Calculated properties

[r2SCAN+rVV10] Ti2V3Fe in R-3m, rhombohedral: mean density of states in a window of roughly ±0.4 eV centred on E_F = 1.026 states/eV per atom
[PBEsol+SOC] magnesium manganite in Fddd, orthorhombic: largest atomic spin magnetic moment = 3.497 μ_B, max. abs. orbital moment on a single atom = 0.002 μ_B
[optB86b-vdW] Hf2CoNiSi4 in Pm: mean density of states in a window of roughly ±0.4 eV centred on E_F = 0.350 states/eV per atom
[GGA-PBEsol] Pt2AgTe3 in P-3m1, (0001) surface, 5.2 Å film: electron affinity = 4.31 eV
[SevenNet-l3i5 (machine-learned potential)] Au3VSe4 in P-43m, cubic, neutral Se vacancy, 32-atom supercell, elemental reference states: defect formation energy = 1.20 eV
[GGA-PBEsol] (11-20) calcium nitride bromide surface in R-3m, rhombohedral, slab thickness = 3.7 Å: calculated VBM–CBM gap = 1.11 eV
[r²SCAN] (001) BaPdGe surface in P213, cubic, slab thickness = 13.5 Å: average nearest-neighbor distance ⟨d_NN⟩ = 2.667 Å, z_max − z_min of the slab's atomic positions = 11.98 Å, shortest nearest-neighbor distance = 2.388 Å
[GGA-PBEsol] RuPt2Au in R-3m, (11-20) surface, 8.3 Å film: calculated VBM–CBM gap = 0.00 eV
[PBE0@PBE] (11-20) Cd2HgS3 surface in P3m1, trigonal, slab thickness = 8.3 Å: calculated direct band gap = 2.859 eV
[PBEsol+DMFT] Nb2Au in Fmmm: calculated VBM–CBM gap = 0.00 eV
[r²SCAN] BaRhO6I in P312: E_f = -1.38 eV/atom
[r²SCAN] YS2 in C2/m: electron effective mass = 0.44 m0
[r²SCAN] TaNb2 in Cmmm, orthorhombic, neutral Ta antisite on the Nb site (next to 8 Nb), 24-atom supercell: mean density of states in a window of roughly ±0.4 eV centred on E_F = 1.336 states/eV per atom
[r²SCAN] Ag2ZnGeS4 in Pmn21, orthorhombic, Sb substituting for Zn, 1 out of 4: lattice constant a = 7.791 Å, b lattice parameter = 6.930 Å, length of lattice vector c = 6.514 Å, mean dopant-site bond length (CN = 4) = 2.721 Å, change in cell volume per atom = 2.402 %
[HSE06+D3] Ga2TeSe in P63mc, sheet, 1 layer: calculated VBM–CBM gap = 2.09 eV; vs observed: GaTe0.5Se0.5 (alloy, monoclinic, C2/m): band gap 1.8 eV (nanostructure, photoluminescence)
[r²SCAN] (100) HfNb5C4 surface in C2/m, monoclinic, slab thickness = 13.2 Å: E_vac − E_F = 4.24 eV
[PBEsol+DMFT] AgCrTiS4 in P2/m, monoclinic, neutral native Cr interstitial, 28-atom supercell: largest local d moment surviving at long times in the paramagnet = 4.581 μ_B, instantaneous d-shell moment (maximum over sites) = 4.629 μ_B
[HISS] (100) YHOSe surface in P21/m, monoclinic, slab thickness = 10.3 Å: calculated VBM–CBM gap = 3.61 eV
[HSE] NiPtSi2 in Pmn21, orthorhombic: volume per atom = 13.5 A^3/atom
[optB88-vdW] La2IrPd in Amm2, (010) surface, 7.9 Å film: E_vac − E_F = 2.27 eV
[HISS] Co2PdNi in P-6m2, hexagonal: mean density of states in a window of roughly ±0.2 eV centred on E_F = 0.270 states/eV per atom, spin polarisation of the electronic states near the Fermi level = -23.17 %, largest atomic spin magnetic moment = 2.205 μ_B
[HSE] HfTl2Ga in Fmmm, orthorhombic: calculated VBM–CBM gap = 0.00 eV
[optB88-vdW] Pt7Cu5 in Pmm2, orthorhombic (remark: doubtful: it includes the strain energy of another functional's geometry): E_f = -0.11 eV/atom
[HSE] (100) ordered Cd0.5Hg0.5S surface in Pna21, orthorhombic, slab thickness = 3.6 Å: electron affinity = 3.78 eV
[optB88-vdW] ordered Ge0.2Si0.8 in I41/a, tetragonal, Sb substituting for Ge, 1 out of 8 (remark: doubtful: it includes the strain energy of another functional's geometry): energy of substitution = 1.13 eV
[GGA-PBEsol] CoPt6In in Pmmm, orthorhombic, Ni substituting for Co, 1 out of 4: energy of substitution = 0.05 eV
[GGA-PBEsol] GaB2P2Sb in P3m1, trigonal: elastic modulus C44 = 73.61 GPa, Hill-averaged Poisson ratio = 0.201, Vickers hardness H_V from an empirical formula = 12.26 GPa, isotropic aggregate V_P = 6.851 km s⁻¹, polycrystalline transverse sound velocity = 4.190 km s⁻¹, Debye temperature from elastic constants = 541.4 K
[HSE] Ga2Se2Te in I41md, Ag substituting for Ga, 1 in 12 (remark: doubtful: the cell isn't fully relaxed): calculated maximum gap around the Fermi energy = 1.806 eV, calculated HOMO-LUMO gap = 0.000 eV, net μ_spin per cell = 1 μ_B, largest atomic spin magnetic moment = 0.454 μ_B
[r2SCAN+SOC] Ti2RhPtCu2Al2 in P-4m2, Ga substituting for Pt, 1 in 4: mean density of states in a window of roughly ±0.4 eV centred on E_F = 0.462 states/eV per atom
[rVV10] (111) ScRh3 surface in Pm-3m, cubic, slab thickness = 4.5 Å: mean density of states in a window of roughly ±0.2 eV centred on E_F = 1.710 states/eV per atom
[HISS] Pb4O2SBr2 in C2/m, (010) surface, 8.1 Å film (remark: doubtful: it includes the strain energy of another functional's geometry): specific surface energy = 0.30 J/m²
[r2SCAN+SOC] Mo2Si5C7 in R3m, rhombohedral, In substituting for Mo (site 2 of 2), dopant: In, 12.5%: mean density of states in a window of roughly ±0.4 eV centred on E_F = 0.222 states/eV per atom